Simulation summary

With RPBE, we obtain for a neutral P vacancy in Ga2PAs (P3m1) (36-atom cell) (remark: doubtful) a total spin magnetic moment of the cell of 0.005 μ_B and a maximum atom-resolved spin moment of 0.000 μ_B.

Calculations on a (001)-oriented surface of Cu2MnSn (Cmcm) (6.5 Å thin film) with DFT (PBEsol) yield a specific surface energy of 1.20 J m-2.

Calculations on GaP (gallium(III) phosphide) with PBEsol+D3 yield a V/N of 20.3 Å³ per atom. As measured, it has a volume of 20.24 Å³/atom (diffraction).

With HSE06 hybrid DFT, we obtain for Al3GaO6 (R3) a computed E_gap of 6.73 eV. As measured, Al3GaO6 (alloy, R-3c) has a band gap of 7.88 eV (film, XPS energy-loss onset).

With SevenNet-l3i5 (machine-learned potential), we obtain for FePd2Pt (Fmmm) a G_VRH of 49.82 GPa, a polycrystalline Young's modulus (Hill) of 138.1 GPa, a maximum phonon frequency at Γ (simulation cell) of 229.8 cm-1 and a mixing energy relative to FePd3 and FePt3 in the Pmmm structure of -9.669 meV/atom.

With DFT-LDA, we obtain for NiAs-type IrSn a computed E_gap of 0.00 eV.

Calculations on ScSbTe3 (P2/m) with MACE-MPA-0+D3(BJ) (machine-learned potential) yield an enthalpy of formation of -0.65 eV/atom.

Calculations on IrNiGeSi (Pmm2) with DFT-LDA yield a DOS near EF (about ±0.2 eV) of 0.296 states/eV per atom and a mean Fermi speed of 5.503 10⁵ m/s.

Calculations on a 2D form of PbBrI (R3m) (number of layers: 2) with rev-vdW-DF2 yield an average distance from each atom to its closest neighbor of 3.127 angstrom, an out-of-plane distance between the outermost atoms of 10.34 angstrom and a mean interlayer distance of 6.739 angstrom.

Calculations on a (010)-oriented surface of HfTiSi4 (Amm2) (3.6 Å thin film) with DFT (PBEsol) yield an E_vac − EF of 4.45 eV.

With SevenNet-l3i5+D3(BJ) (machine-learned potential), we obtain for a 2D form of Sb2STe2 (R3m) (number of layers: 3) a cleavage energy Ecl of 0.47 J m-2.

Calculations on CdIn4As4S (R3m) with PBE+D3(BJ) (remark: doubtful: it includes the strain energy of another functional's geometry) yield an enthalpy of formation of -0.26 eV/atom.

Calculations on the (010) surface of Co4HfZrSi4 (C2/m) (5.5 Å film) with DFT (PBEsol) yield an E_vac − EF of 4.61 eV.

With DFT (PBEsol), we obtain for a neutral missing nitrogen atom (VN) (next to 1 Al, 2 Ga and 1 In) in In4Ga3AlN8 (P-4) (32-atom supercell) an avg. 1NN radial relaxation around the defect (+ outward, − inward) of 0.022 angstrom and a maximum host-atom displacement of 0.314 angstrom.

Calculations on a sheet of BaPbSn2F8 (C2/m) (2 layers) with HSE06@PBE yield a computed lowest direct bandgap of 5.122 eV.

With PET-MAD-S 1.6 (machine-learned potential), we obtain for a sheet of NbSSe (P-3m1) (1 layer) (remark: doubtful: it includes the strain energy of another functional's geometry) an enthalpy of formation of -1.07 eV/atom.